Compound, Symmetry, Theory, Cell volume per atom [Å³ per atom], observed
indium metal, P3̄m1, r2SCAN+rVV10, 27.6, In (I4/mmm): volume = 25.49 Å³/atom (diffraction)